Simulation summary

## half-Heusler HfCoSb (F-43m)
r2SCANh results
theoretical least direct gap: 2.64 eV

## tetragonal KAg2SbS4 (I-42m, tetragonal)
r2SCAN+D3 results
lattice constant a: 6.858 Å
lattice constant c: 8.356 Å
experimental value: a = 6.886, c = 8.438 Å (diffraction)

## zinc-blende ZnSe (F-43m, cubic)
BLYP results
elastic constant C33: 71.5 GPa
elastic constant C44: 35.1 GPa
elastic constant C66: 35.1 GPa
experimental value: C44 = 40.7 GPa (cubic, single crystal, 298 K)

## Cr5Ge3 (I4/mcm)
vdW-DF2 results
spin moment of Cr: 2.16 μB

## ZrO2 (P42/nmc), on the r2SCAN structure
r2SCAN with independent particles and G0W0's gap, where absorption reaches 1 per μm results
remark: by direct transitions alone, 0.09 eV above the indirect gap
theoretical optical gap: 6.15 eV
experimental value: band gap = 5.8 eV (tetragonal)

## Na2ZnGe2Se6 (I4/mcm)
r²SCAN results
lattice constant a: 7.866 Å
lattice constant c: 18.854 Å
experimental value: a = 7.757, c = 18.734 Å (293 K, diffraction)

## Y-211 (Y211)
r2SCAN+D4, with HSE06's ε∞ results
static dielectric constant: 17.3
experimental value: static permittivity = 8.3 (ceramic, microwave frequency, cold isostatically pressed)

## tetragonal ZrSiS (zirconium silicon sulfide) (P4/nmm, tetragonal)
vdW-DF-cx results
elastic constant C33: 236 GPa
elastic constant C44: 89.7 GPa
elastic constant C66: 137 GPa

## yellow-phase cesium tin triiodide (Pnma, orthorhombic)
r2SCANh results
lattice constant a: 10.590 Å
lattice constant b: 4.769 Å
lattice constant c: 17.936 Å
experimental value: a = 10.35, b = 4.763, c = 17.684 Å (300 K, diffraction, on the paper's own axes)

## orthorhombic Mn2SiO4 (manganese(II) orthosilicate) (Pnma, orthorhombic)
optB86b-vdW results
formation energy: -2.08 eV/atom
experimental value: formation enthalpy = -1728.1 kJ/mol (olivine, 298.15 K)

## tetragonal lanthanum cobalt germanide LaCoGe3 (I4mm, tetragonal)
r2SCAN+D3 results
volume: 18.3 Å³/atom
experimental value: volume = 18.67 Å³/atom (diffraction)

## C15 ZrMo2 (Fd-3m, cubic)
r2SCAN0 results
net magnetic moment: 0.05 μB/atom

## orthorhombic MgTe2O5 (Pbcn, orthorhombic)
r²SCAN results
lattice constant a: 7.291 Å
lattice constant b: 10.697 Å
lattice constant c: 5.988 Å
experimental value: a = 7.239, b = 10.658, c = 5.988 Å (295 K, diffraction, on the paper's own axes)

## orthorhombic palladium diselenide
BLYP results
remark: it relaxed far from the starting structure
lattice constant a: 5.888 Å
lattice constant b: 6.043 Å
lattice constant c: 17.360 Å
experimental value: a = 5.77, b = 5.91, c = 7.73 Å (orthorhombic puckered pentagonal layered, single crystal, 300 K, Pbca setting, single-crystal X-ray diffraction, on the paper's own axes)

## monoclinic GdCd4O(BO3)3 (Cm, monoclinic), on the r2SCAN structure
PBE0 results
theoretical least direct gap: 4.51 eV

## tetragonal thallium indium ditelluride
revTPSS results
longitudinal speed of sound: 2.50 km/s
transverse speed of sound: 1.49 km/s
Debye temperature: 154 K
experimental value: Debye temperature = 148 K (TlSe type)

## perovskite gadolinium manganite
r2SCAN+U results
longitudinal speed of sound: 5.98 km/s
transverse speed of sound: 3.19 km/s
Debye temperature: 465 K
experimental value: Debye temperature = 474 K (orthorhombic, 300 K)

## Na2In2GeS6 (Cc)
RPBE results
volume: 28.4 Å³/atom
experimental value: volume = 25.07 Å³/atom (293 K, diffraction)

## hexagonal Ce3Ga3Ge2O10S3 (P-62c, hexagonal)
GGA-PBE results
lattice constant a: 10.224 Å
lattice constant c: 7.437 Å

## hexagonal Zr5Sn3 intermetallic (P63/mcm, hexagonal)
BEEF-vdW results
volume: 23.0 Å³/atom

## hexagonal CaMg2 intermetallic (P63/mmc, hexagonal)
PET-OMat (a learned potential that was trained on PBE), at its own relaxed structure and not DFT's results
volume: 28.2 Å³/atom
experimental value: volume = 28.62 Å³/atom (diffraction)

## orthorhombic Ag2VI3O11 (Pbca, orthorhombic)
r2SCAN0 results
theoretical least direct gap: 3.53 eV

## monoclinic Ca4GdO(BO3)3 (gadolinium calcium oxyborate) (Cm, monoclinic)
r2SCAN+D3 results
spin moment of Gd: 6.84 μB

## CsCl-type thallium(I) bromide (Pm-3m, cubic)
vdW-DF2 results
isotropic shear modulus: 7.46 GPa
isotropic Young's modulus: 19.9 GPa
isotropic Poisson's ratio: 0.337
elastic constant C11: 36.1 GPa
elastic constant C12: 12.6 GPa
elastic constant C13: 12.6 GPa
experimental value: shear modulus = 8.8 GPa, Young's modulus = 23 GPa, Poisson's ratio = 0.324 (CsCl type, single crystal, 293 K, Hill average of single-crystal constants, ultrasonic pulse), C11 = 37.8 GPa (cubic, single crystal, 293 K), C12 = 14.8 GPa (cubic, single crystal, 298 K)

## szomolnokite (FeSO4·H2O) (C2/c)
optB88-vdW, Reuss's bound, as under hydrostatic pressure results
bulk modulus: 50 GPa
experimental value: bulk modulus = 45.2 GPa (high-pressure XRD)

## tetragonal cesium indium chloride CsInCl3 (I4/m, tetragonal), on the r2SCAN+rVV10 structure
CAM-B3LYP results
theoretical least direct gap: 5.33 eV
experimental value: optical gap = 2.9 eV (charge-ordered distorted double perovskite, 300 K, optical absorbance in diamond anvil cell)

## monoclinic copper niobium oxide CuNb3O8 (P21/c, monoclinic)
GGA-PBE results
volume: 11.9 Å³/atom
experimental value: volume = 11.67 Å³/atom (diffraction)

## tetragonal Tl2TeBr6 (P4/mnc, tetragonal)
HSE06, corrected for spin-orbit coupling results
theoretical band gap: 2.61 eV
experimental value: optical gap = 2.06 eV (optical)

## Bi4Si3O12 (I-43d)
vdW-DF-cx results
bulk modulus: 68 GPa

## cubic BaSrTi2O6 (BST50) (Fm-3m, cubic)
GGA-PBE results
lattice constant a: 7.957 Å

## monoclinic KB3O5 (potassium triborate) (P21/c, monoclinic)
revPBE+D3 results
theoretical band gap: 5.58 eV

## B2 TiRu
r2SCAN0 results
volume: 14.2 Å³/atom
experimental value: volume = 14.47 Å³/atom (diffraction)